AgInGeS4 (I-4) / B1WC / computed band-gap energy: 2.7 eV
In2ZnN (Cmcm, orthorhombic), uniaxial [100] strain of -1.5% / N12 / computed band-gap energy: 0.0 eV
1T-PdSe2 (P-3m1, trigonal), under +1.2% shear between [0001] and [1-100] / OFR2 / computed band-gap energy: 0.0 eV; vs expt.: PdSe2 (orthorhombic, Pbca): band gap 0.4 eV (polycrystal, thermal gap, p-type)
stannite Cu2HgGeS4, uniaxial [100] strain of +1% / HSE / computed band-gap energy: 1.1 eV; vs expt.: unstrained Cu2HgGeS4 (high-temperature orthorhombic, Pmn21): band gap 1.6 eV
Rh5GaP (P4/mmm, tetragonal) / GGA-PBEsol / computed band-gap energy: 0.0 eV
Mn5In (Cmmm, orthorhombic) / DFT-LDA / computed band-gap energy: 0.0 eV
LuBiSi2O7 (C2) / r²SCAN / computed band-gap energy: 3.9 eV
NaAu3ZrTe4 (P-42m, tetragonal), (100) biaxial strain, ε = -1.2% / GGA-PBEsol / computed band-gap energy: 0.7 eV
TaRuCo2 (I4/mmm), +0.8% biaxial strain in the (001) plane / DFT-LDA / computed band-gap energy: 0.0 eV
C4H4Cl2HgN2O (P21/c), at 3 GPa / DSH+SOC / computed band-gap energy: 5.0 eV
TlPbI2Br (Pmmm, orthorhombic), pressure: 1.5 GPa / r²SCAN / computed band-gap energy: 0.9 eV
MoCu3S4 (Ima2, orthorhombic) / GGA-PBEsol / computed band-gap energy: 0.0 eV
AgRhSe2 (R-3m, rhombohedral) / DFT-LDA / computed band-gap energy: 0.0 eV
Na2CdGeO4 (I-4, tetragonal) / rMGGAC / computed band-gap energy: 2.9 eV
C4H5N3O5 (P-1, triclinic), pressure: 2 GPa / rVV10 / computed band-gap energy: 2.3 eV
Zr3Pt2Si4 (C2/m, monoclinic) / r²SCAN / computed band-gap energy: 0.0 eV
ordered Sn0.75Ge0.25S (R3m, rhombohedral) / DFT-LDA / computed band-gap energy: 0.0 eV; vs expt.: Sn0.75Ge0.25S (Pnma): band gap 1.27 eV (nanostructure, diffuse reflectance)
FeAlSn (I4mm, tetragonal) / HSE / computed band-gap energy: 0.0 eV
YTaN2O (Fmmm, orthorhombic), in the LaTaN2O lattice / DD-RSH-CAM / computed band-gap energy: 1.8 eV; vs expt.: unstrained YTaN2O (alloy, Pnma): band gap 2.1 eV (diffuse reflectance)
Sc2InAuSe4 (P2/m, monoclinic) / r²SCAN / computed band-gap energy: 0.0 eV
Nb3W3Mo2 (Cmm2) / r2SCAN+SOC / computed band-gap energy: 0.0 eV
KFeO6Br (P312, trigonal), pressure: 5 GPa / HSE (remark: doubtful: two programs disagree under PBEsol) / computed band-gap energy: 3.0 eV
Ta3Co7FeAl (P3m1, trigonal) / PBEsol+DMFT / computed band-gap energy: 0.0 eV
Mo2IrAg2Pt3 (Pmm2, orthorhombic), uniaxial [001] strain of -2% / HSE / computed band-gap energy: 0.0 eV